Compound  Symmetry  measured  Theory  Remark  Result
Ra2AgBr6  P21/c  -  r2SCAN+rVV10  -  magnetisation 0.038 T
CaLaAgSi3  Fmmm, No. 69  -  r2SCAN  -  mean Bader basin volume (Ca) 14.6 Å³; mean Bader basin volume (La) 22.7 Å³; mean Bader basin volume (Ag) 25.4 Å³; mean Bader basin volume (Si) 23.3 Å³
TcO2F3  P-1, No. 2  -  r2SCAN+rVV10  -  energy above hull 12 meV/atom; cohesive energy 4.42 eV/atom; density 3.72 g/cm³
MgGa3  Pm-3m, No. 221  -  r2SCAN  metallic, and in good metals electrons carry most of the heat  bulk over shear modulus 3.49; longitudinal sound speed 3.85 km/s; transverse sound speed 1.75 km/s; mean sound speed 1.98 km/s; Debye temperature 225 K; minimum lattice thermal conductivity 0.60 W/(m K)
V6MnFe  P4/mmm, No. 123  -  r2SCAN  -  site moments (Mn) 1.80 μB; site moments (Fe) 1.81 μB
LaAsS  I4/mmm, No. 139  -  r2SCAN  -  width of hyperbolic range 1.81 eV; mean interband ε2 from 800 to 2500 nm 5.1
Tl2YNpSe4  P2/m, No. 10  -  r2SCAN+rVV10  -  mean electron mass 0.66 m_e
Mn3Pd4Ge  I4/mmm, No. 139  -  r2SCAN  -  magnetisation 0.45 T; spin polarisation at Fermi level -20 %
Dy2OS2  P21/c, No. 14  -  r2SCAN  -  bulk over shear modulus 2.09; longitudinal sound speed 4.83 km/s; transverse sound speed 2.61 km/s; mean sound speed 2.91 km/s; Debye temperature 324 K; minimum lattice thermal conductivity 0.78 W/(m K)
BiCuRuO5  C2/c, No. 15  -  r2SCAN  -  energy of formation -0.98 eV/atom
Ca3Y2Mg4  P-3m1, No. 164  -  r2SCAN  metallic, and in good metals electrons carry most of the heat  bulk over shear modulus 1.75; longitudinal sound speed 4.84 km/s; transverse sound speed 2.76 km/s; mean sound speed 3.07 km/s; Debye temperature 292 K; minimum lattice thermal conductivity 0.59 W/(m K)
Pd4InBi  C2/m  -  r2SCAN  -  plasma frequency 5.45 eV; rms Fermi velocity 7.16 ×10⁵ m/s; resistivity times mean free path 12.4 ×10⁻¹⁶ Ω m²; lowest plasma frequency 5.09 eV; highest plasma frequency 5.85 eV; resistivity times mean free path along best axis 10.8 ×10⁻¹⁶ Ω m²
NaSb  P21/c, No. 14  formation enthalpy -66.2 kJ/mol, or -0.343 eV per atom (at 298 K)  r2SCAN+rVV10  -  energy of formation -0.44 eV/atom
KTl2PuF6  P-1  -  r2SCAN+U  -  field gradient Vzz (K) -1.41 ×10²¹ V/m²; field gradient's asymmetry (K) 0.81; quadrupole coupling size (K) 2.06 MHz; highest NQR line (K) 1.14 MHz; field gradient Vzz (Tl) 4.55 ×10²¹ V/m²; field gradient's asymmetry (Tl) 0.81
TlAcMnSe3  P21/m, No. 11  -  r2SCAN+rVV10  -  nearest neighbours (Mn–Se) 2.50 Å; nearest neighbours (Ac–Se) 3.08 Å; nearest neighbours (Tl–Se) 3.24 Å
InOF  P41212, No. 92  -  r2SCAN  -  field gradient Vzz (In) 20.5 ×10²¹ V/m²; field gradient's asymmetry (In) 0.89; quadrupole coupling size (In) 382 MHz; highest NQR line (In) 59.4 MHz; field gradient Vzz (O) -10.0 ×10²¹ V/m²; field gradient's asymmetry (O) 0.01
Ca3Ga3TaSi2O14  P321, No. 150  -  r2SCAN  -  field gradient Vzz (Si) -2.93 ×10²¹ V/m²; field gradient's asymmetry (Si) 0.00
Na3Y2NpS6  C2/m, No. 12  -  r2SCAN  -  net moment 0.00 μB/atom
VMnIr2  Pmm2, No. 25  -  r2SCAN  -  states at the Fermi level per eV per atom of its element (V 3d) 1.02; states at the Fermi level per eV per atom of its element (Mn 3d) 0.39; states at the Fermi level per eV per atom of its element (Ir 5d) 0.45
elpasolite Rb2NaGaF6  -  -  HSE06  -  calculated least direct gap 8.67 eV; calculated band gap with spin-orbit coupling 8.66 eV
UIrSi3  I4mm, No. 107  -  r2SCAN  -  volume 17.1 Å³/atom
C12H20Cl8N2Ni3O2  P-1, No. 2  -  HSE06  -  calculated least direct gap 4.16 eV
Y2MnO2Se2  P-4m2, No. 115  -  r2SCAN  -  bulk modulus 77 GPa
Ni4Rh4Zn  I4/mmm, No. 139  -  r2SCAN  -  permittivity at 633 nm (ε1) -19; permittivity at 633 nm (ε2) 28